Computed values

AM05 run on PtRu2 (space group #71) finished: DOS near E_F (about ±0.2 eV) = 0.774 states/eV per atom, average electron speed at the Fermi level = 5.070 10⁵ m/s
TPSS run on CsCl-type AgSc finished: computed bandgap = 0.00 eV
SevenNet-l3i5 (machine-learned potential) run on O6Sr2TiZr (space group #53) finished: softest optical mode frequency at q = 0 (negative if unstable) = -229.2 1/cm
PBE+U run on GdLaN6W2 (space group #38) finished: volume per atom = 13.3 Å³/atom
PBE run on Ge3N8Zr3 (space group #146) finished: D_calc = 5.195 g/cm^3, nearest-neighbor distance averaged over all atoms = 1.914 Å, lattice constant a = 10.08 Å, unit-cell edge length c = 6.577 Å, ⟨d_NN⟩ (Zr site, 4-fold coordination) = 2.059 Å
GLLB-SC run on ordered Sc0.75In0.25N (space group #12) finished: m_h* (harmonic average over directions) = 0.701 m_e
PBEsol run on HfZr3O8 (space group Pmm2), -1% biaxial strain in the (001) plane finished: maximum distance from O to its first-shell neighbors = 2.605 Å, ε_⊥ (normal to the (001) plane) = 0.450 %
PBE run on Au3NaSe2 (space group #164) finished: electron effective mass m* = 0.23 m_e
PBEsol run on ordered Si0.5Ge2.5N4 (space group #6), ε_biax = -1.2% in the (001) plane finished: mean in-plane stress (negative in compression) = -4.478 GPa
TPSS run on Al3Pt2 (space group #164) finished: DOS near E_F (about ±0.2 eV) = 0.173 states/eV per atom
PET-OMAD-S (machine-learned potential) run on MoN2Zr (space group #166) finished: bulk modulus K = 282 GPa
rigid-ion Morse (force field) run on MgZnO2 (space group P4/mmm), +3% biaxial strain in the (001) plane finished: volume per atom = 9.7 Å³/atom
PBEsol run on NaCl-type CaSe, +2.4% axial strain in the [111] direction finished: ε_s = 12.3 [experimental value: unstrained CaSe (Fm-3m): static permittivity 7.8]
PET-MAD-S 1.6 (machine-learned potential) run on ordered In0.5Al0.5 (space group #166) finished: volume per atom = 20.9 Å³/atom
MACE-MPA-0 (machine-learned potential) run on TiWCo4 (space group F-43m) (remark: without LO-TO splitting) finished: highest Γ-point phonon frequency = 356 1/cm
r2SCAN run on ordered Sn0.5Si0.5O2 (space group #7), ε_biax = -2% in the (001) plane (remark: doubtful) finished: m_h* (harmonic average over directions) = 5.598 m_e
LDA run on NiTe (space group #160) finished: volume per atom = 18.3 Å³/atom [experimental value: NiTe (P63/mmc): volume 18.15 Å³/atom (diffraction)]
SevenNet-l3i5 (machine-learned potential) run on AsClLi6O5 (space group #216), ε_biax = +1.5% in the (001) plane finished: volume per atom = 12.1 Å³/atom
PET-MAD-S 1.6 (machine-learned potential) run on Ni2GeSi (space group Pmc21), -1.5% biaxial strain in the (001) plane finished: total energy per atom referenced to zero strain = 2.013 meV per atom, mean in-plane stress (negative in compression) = -2.576 GPa
PBE run on Al2IrLi (space group #225) finished: DOS near E_F (about ±0.2 eV) = 0.395 states/eV per atom, average electron speed at the Fermi level = 7.729 10⁵ m/s
PET-OMat-S (machine-learned potential) run on Co7Pd3 (space group #156), -1% axial strain in the [1-100] direction finished: total energy per atom referenced to zero strain = 0.906 meV per atom, applied uniaxial stress (σ > 0 for tension) = -2.338 GPa
MACE-MPA-0 (machine-learned potential) run on ordered Sc0.8In0.2N (space group #166) finished: arithmetic mean of the Voigt and Reuss shear moduli = 127.4 GPa, isotropic Young's modulus in the Voigt–Reuss–Hill (VRH) scheme = 310.3 GPa, elastic stiffness c11 = 391.4 GPa, elastic stiffness c12 = 104.0 GPa, elastic stiffness c13 = 82.12 GPa, elastic stiffness c33 = 337.4 GPa
LDA run on cubic Br3GeRb finished: computed bandgap = 0.20 eV [experimental value: Br3GeRb (perovskite): band gap 2.74 eV]
PBEsol run on O3Re (space group #182), ε_biax = -1.5% in the (0001) plane finished: softest optical mode frequency at q = 0 (negative if unstable) = 191.7 1/cm